DFT results

cadmium zinc indium oxide (CdZn₂In₂O₆) in R3m by SevenNet-l3i5 (machine-learned potential) (remark: without LO-TO splitting) => highest phonon wavenumber at q = 0 (without LO–TO splitting) 615 cm-1
hexagonal diamond (carbon), +2% biaxial strain in the (0001) plane by DFT (PBE) (remark: without LO-TO splitting) => highest phonon wavenumber at q = 0 (without LO–TO splitting) 1254 cm-1; vs measured: unstrained C (diamond, Fd-3m): highest zone-centre phonon 1331 cm⁻¹ (Raman)
SiSn in F-43m by r2SCAN meta-GGA (remark: without LO-TO splitting) => highest phonon wavenumber at q = 0 (without LO–TO splitting) 349 cm-1
GaInNAs in P3m1 by DFT (PBE) (remark: without LO-TO splitting) => highest phonon wavenumber at q = 0 (without LO–TO splitting) 517 cm-1
platinum ditelluride, sheet, +2% biaxial strain in its plane by optB88-vdW (remark: without LO-TO splitting) => highest phonon wavenumber at q = 0 (without LO–TO splitting) 169 cm-1
xenotime yttrium orthophosphate in I4₁/amd, +6.75% shear strain between [100] and [001] by r2SCAN meta-GGA (remark: without LO-TO splitting) => highest phonon wavenumber at q = 0 (without LO–TO splitting) 1065 cm-1; vs measured: unstrained YPO4 (I41/amd): highest zone-centre phonon 1058 cm⁻¹ (Raman)
CuCd2GaS4 in I-42m by r2SCAN meta-GGA (remark: without LO-TO splitting) => highest phonon wavenumber at q = 0 (without LO–TO splitting) 329 cm-1
magnesium lutetium oxide (MgLu₂O₄) in I4/mmm, at 4.5 GPa by DFT-LDA (remark: without LO-TO splitting) => highest phonon wavenumber at q = 0 (without LO–TO splitting) 1000 cm-1
hexagonal niobium diboride, -1% uniaxial strain along [0001] by SevenNet-l3i5 (machine-learned potential) (remark: without LO-TO splitting) => highest phonon wavenumber at q = 0 (without LO–TO splitting) 788 cm-1
GaAl2P2As in Imm2, +1.5% shear strain between [001] and [100] by CHGNet 0.3.0+D3(BJ) (machine-learned potential) (remark: without LO-TO splitting) => highest phonon wavenumber at q = 0 (without LO–TO splitting) 354 cm-1
SiGe in P1 by SevenNet-0 (machine-learned potential) (remark: doubtful; without LO-TO splitting) => highest phonon wavenumber at q = 0 (without LO–TO splitting) 356 cm-1; vs measured: Si0.5Ge0.5 (diamond-type random alloy, Fd-3m): highest zone-centre phonon 490 cm⁻¹ (film, 300 K, Raman scattering)
P2Se3 in R-3m by PBE+D3(BJ) (remark: without LO-TO splitting) => highest phonon wavenumber at q = 0 (without LO–TO splitting) 363 cm-1